Calculated properties

* Ga3Al3AsSb5 [P1], neutral As-on-Sb antisite (site 3 of 5), 24-atom cell: HSE06 calculated max. energy gap near EF 0.742 eV, calculated E_gap (HOMO-LUMO) 0.742 eV
* Sr2MgB2O6 [C2/m], Ge substituting for B, 16.7% Ge: PBE+D3 calculated max. energy gap near EF 2.045 eV, calculated E_gap (HOMO-LUMO) 0.291 eV; vs measured: undoped Sr2MgB2O6 (C2/m): optical gap 7.21 eV (single crystal, UV cut-off edge in transmission)
* Be3ZnO4 [Amm2, #38]: PBE0@PBE calculated max. energy gap near EF 6.233 eV, calculated E_gap (HOMO-LUMO) 6.233 eV
* lithium hexafluoroferrate(III) [P-31m, #162], substitutional oxygen on the fluorine site, O doping level: 5.56%: HSE06 (remark: doubtful) calculated max. energy gap near EF 3.482 eV
* W3MoSe8 [Pmm2, #25], substitutional chlorine on the selenium site (site 2 of 4), 1 out of 16: r²SCANh (remark: doubtful: the moment doesn't fit the electron count, so bands are partly filled on this k-mesh) calculated max. energy gap near EF 0.786 eV, calculated E_gap (HOMO-LUMO) 0.000 eV, total magnetization of the cell 0.500 μ_B, max. atomic spin moment ms 0.190 μ_B
* alane [Pnnm, #58], neutral vacancy on the hydrogen sublattice (site 2 of 4), supercell of 48 atoms: HSE06 calculated max. energy gap near EF 2.032 eV, calculated E_gap (HOMO-LUMO) 1.603 eV, total magnetization of the cell 1 μ_B, max. atomic spin moment ms 0.045 μ_B; vs measured: undoped AlH3 (R-3c): optical gap 3.72 eV (powder, UV-vis diffuse reflectance absorption edge)
* Zn6S5Se [P3m1, #156], substitutional aluminum on the zinc site (site 4 of 6), 1 out of 18: GGA-PBE calculated max. energy gap near EF 1.269 eV, calculated E_gap (HOMO-LUMO) 0.000 eV
* NaKCl2 [P4/mmm, #123]: HSE06@PBE calculated max. energy gap near EF 6.068 eV, calculated E_gap (HOMO-LUMO) 6.068 eV
* In5GaSe6, neutral Ga-on-Se antisite (site 5 of 6) in a sheet, 36-atom cell: LDA calculated max. energy gap near EF 0.623 eV, calculated E_gap (HOMO-LUMO) 0.000 eV
* Li3PS2Se2 [C2, #5], neutral vacancy on the selenium sublattice, supercell of 32 atoms: HSE06@PBE calculated max. energy gap near EF 2.904 eV, calculated E_gap (HOMO-LUMO) 2.904 eV
* BaMg2Bi2 [P-3m1, #164], substitutional tellurium on the bismuth site, 1 out of 12: AM05 calculated max. energy gap near EF 0.511 eV, calculated E_gap (HOMO-LUMO) 0.000 eV
* CaMg3H8 [Immm], neutral H vacancy (next to 1 Ca, 1 H and 2 Mg), 24-atom cell: HSEsol calculated max. energy gap near EF 2.322 eV, calculated E_gap (HOMO-LUMO) 0.692 eV, total magnetization of the cell 1 μ_B, max. atomic spin moment ms 0.139 μ_B
* InGa3Se2S2 [P3m1, #156]: HSE06@PBE calculated max. energy gap near EF 1.577 eV, calculated E_gap (HOMO-LUMO) 1.577 eV
* GeBiSbTe4, substitutional gold on the germanium site in a sheet, 1 out of 4: GGA-PBEsol calculated max. energy gap near EF 0.403 eV, calculated E_gap (HOMO-LUMO) 0.000 eV
* zinc-blende aluminium phosphide, neutral phosphorus antisite on the aluminum site, supercell of 54 atoms: LDA calculated max. energy gap near EF 0.509 eV, calculated E_gap (HOMO-LUMO) 0.020 eV; vs measured: undoped AlP (F-43m): band gap 2.45 eV (300 K, indirect)
* ZrO2 [Ccce], N substituting for O, under -3.6% of biaxial strain in the (110) plane, 12.5% N: AM05 calculated max. energy gap near EF 2.364 eV, calculated E_gap (HOMO-LUMO) 0.000 eV; vs measured: undoped ZrO2 (P21/c): band gap 5.5 eV